{"compound": "B1 strontium monotelluride", "system": "-2.4% uniaxial strain parallel to [001]", "method": "PBE+D3(BJ)", "theoretical band gap [eV]": 1.75, "experiment": "unstrained SrTe (Fm-3m): smallest direct gap 3.6 eV (optical spectroscopy)"}
{"compound": "MgZnO2", "space_group": "P-4m2", "system": "-0.5% biaxial strain in the (001) plane", "method": "WC", "strain energy [meV/atom]": 0.247, "average in-plane normal stress (+ tensile, − compressive) [GPa]": -0.433}
{"compound": "RbAsF₆ (rubidium hexafluoroarsenate(V))", "space_group": "No. 148", "system": "-1.6% uniaxial strain parallel to [0001]", "method": "PBE", "remark": "doubtful", "length of lattice vector c [angstrom]": 15.30}
{"compound": "ScCa₂TaO₆", "space_group": "No. 25", "method": "LDA", "remark": "doubtful: it includes the strain energy of another functional's geometry", "formation energy [eV/atom]": -3.43}
{"compound": "Cd4SSeTe2", "space_group": "Pm", "method": "LDA", "harmonic average of the effective mass of holes over crystal directions [m_e]": 0.156}
{"compound": "ZrHf₂S₄Se₂", "space_group": "No. 156", "method": "PBE0", "theoretical band gap [eV]": 1.80}
{"compound": "Ti2V3MoN6", "space_group": "P3m1", "system": "at 10 GPa", "method": "PBE", "average volume per atom [Å³/atom]": 9.0}
{"compound": "Ni6BSi2", "space_group": "P-62m", "system": "+1% biaxial strain in the (0001) plane", "method": "PBE", "a-axis lattice constant [angstrom]": 6.196, "length of lattice vector c [angstrom]": 2.808, "ρ [g/cm^3]": 7.455, "mean nearest-neighbour (NN) spacing [angstrom]": 2.237, "shortest Ni–X distance (X in the first shell) [angstrom]": 2.067, "distance from Ni to its farthest first-shell neighbor [angstrom]": 2.808, "experiment": "unstrained Ni6BSi2 (Fe2P type, P-62m): a = 6.105, c = 2.895 Å"}
{"compound": "GeSSe", "space_group": "No. 156", "method": "LDA", "average volume per atom [Å³/atom]": 20.1}
{"compound": "Ba₂ZrTiO₆", "space_group": "No. 123", "system": "at 6 gigapascals", "method": "rev-vdW-DF2", "remark": "doubtful", "electron effective mass m* [m_e]": 0.66}
{"compound": "HfTi₃O₈", "space_group": "No. 10", "system": "(001) plane strained biaxially by -1.5%, remaining dimensions unchanged", "method": "SevenNet-0 (machine-learned potential)", "strain energy [meV/atom]": 7.892, "average in-plane normal stress (+ tensile, − compressive) [GPa]": -7.718}
{"compound": "Cu₄MnFe₃O₈", "space_group": "No. 166", "method": "PBE+U", "theoretical Eg sampled on the k-grid (possibly larger than the full-zone gap, set to 0 when less than 0.1 eV) [eV]": 0.00}
{"compound": "PdAs2", "space_group": "C2/c", "method": "LDA", "⟨dNN⟩ (Pd site, 4-fold coordination) [angstrom]": 2.410}
{"compound": "HfSeS", "space_group": "No. 156", "method": "MACE-MPA-0+D3(BJ) (machine-learned potential)", "average volume per atom [Å³/atom]": 22.7}
{"compound": "wurtzite aluminium antimonide", "system": "biaxial ε∥ = -2%, (101̄0) plane", "method": "HSE06@PBE", "theoretical band gap [eV]": 1.30, "experiment": "unstrained AlSb (phase not stated): band gap 1.6 eV (indirect, approximate absorption edge, optical absorption)"}
{"compound": "Sn₂ZnO₃", "space_group": "No. 35", "method": "RPBE", "remark": "doubtful: it relaxed to a cell whose proportions differ from the given one's by over 8%", "average volume per atom [Å³/atom]": 22.3}